First-principles data

CuPt-ordered InGaP2 (R3m), (11-20) surface, 4.1 Å film | PBE | IP: 5.53 eV
WMo2 (Fmmm, No. 69), (001) surface, 13.3 Å film | EAM (force field) | surface formation energy: 2.06 J/m2
NbMoS2Se2 (P-6m2, No. 187), neutral S-on-Se antisite defect, 24-atom cell, from the pure elements | rev-vdW-DF2 (remark: doubtful: it includes the strain energy of another functional's geometry) | ΔE_f: -0.69 eV
PdMg3 (Pm-3m), (111) surface, 12.0 Å film | PBE | E_vac − E_F: 4.01 eV
bcc Fe (Im-3m, No. 229), neutral N at an interstitial site, 32-atom cell | r2SCAN | greatest distance moved by any host atom: 0.336 Å
CoNi6 (C2/m, No. 12), (100) surface, 9.9 Å film | vdW-DF | E_vac − E_F: 4.29 eV
PtS2 (P-3m1, No. 164), two-dimensional structure, 2 layers | PBE | electron affinity χ: 4.68 eV
β-NaAlO2, (010) surface, 10.6 Å film | AM05 | IP: 5.52 eV
Mn2Co21B6 (Fm-3m), neutral Co vacancy (12-fold site), 29-atom cell | PBE | mean outward relaxation of the nearest neighbours around the defect: -0.009 Å | greatest distance moved by any host atom: 0.009 Å
Li2IrGa (F-43m, No. 216), (110) surface, 6.3 Å film | r2SCAN (remark: doubtful: it includes the strain energy of another functional's geometry) | surface formation energy: 1.13 J/m2
zinc-blende ZnS, (110) surface, 5.7 Å film | HSE06 | electron affinity χ: 3.28 eV; vs experiment: electron affinity = 3.8 eV ((110) face, photoemission ionisation energy minus band gap)
Hf3ZrMn8 (P3m1) | PBE (remark: doubtful: it includes the strain energy of another functional's geometry) | heat of formation: -0.25 eV per atom